First-principles data

CaSi2 in P4332 was studied in DFT-r2SCAN, where its energy of formation equals -0.38 eV/atom. When CaSi2 (C12, R-3m) is measured, the formation enthalpy is -151 kJ/mol (298 K). C16H15N3O6 in P1 was studied in r2SCAN+rVV10, where its mean electron mass equals 11.00 m_e. CsRbSe2H2 in Pm was studied in r2SCAN+rVV10 shifted to the HSE06 gap, where its refractive index at long wavelengths equals 1.76, its electronic permittivity equals 3.10, its refractive index at 589 nm equals 1.81, its birefringence at long wavelengths equals 0.009, its birefringence at 589 nm equals 0.018 and its Abbe number equals 20. Within DFT-HSE06, hexagonal Li2O2 is found to have a calculated least direct gap of 4.44 eV and a calculated band gap with spin-orbit coupling of 4.43 eV. Measurements on Li2O2 (P63/mmc) find an optical gap of 3.0 eV (powder, 295 K, UV/Vis diffuse reflectance). Within r2SCAN+U, FeBi2Ba3O9 in P-3m1 is found to have a mean Bader basin volume (Ba) of 22.7 Å³, a mean Bader basin volume (Bi) of 13.0 Å³, a mean Bader basin volume (Fe) of 7.5 Å³ and a mean Bader basin volume (O) of 13.6 Å³. Within r2SCAN+rVV10, GeCl2·2H2O in P2_1/c is found to have a calculated band gap of 4.69 eV. Rh4MgLa2Ge3 in P-4m2 was studied in DFT-r2SCAN, where its colour CIELAB (L*) equals 76, its colour CIELAB (a*) equals -5, its colour CIELAB (b*) equals 1 and its colour CIELAB (C*) equals 5. Within r2SCAN+rVV10, CsGaTe2 in C2/c is found to have a mean Bader charge (Cs) of 0.78 e, a mean Bader charge (Ga) of 0.71 e and a mean Bader charge (Te) of -0.75 e. V2Cd2CuO8 in P-1 was studied in DFT-HSE06, where its calculated least direct gap equals 3.65 eV. Within DFT-r2SCAN, Au2AgLa8 in C2/m is found to have a calculated band gap of 0.00 eV. Mo2Fe2KO10H3 in C2/m was studied in DFT-HSE06, where its calculated band gap equals 2.72 eV. AlSr3Si3 in C2/m was studied in DFT-r2SCAN, where its field gradient Vzz (Al) equals 0.62 ×10²¹ V/m², its field gradient's asymmetry (Al) equals 0.99, its quadrupole coupling size (Al) equals 2.20 MHz and its highest NQR line (Al) equals 0.583 MHz.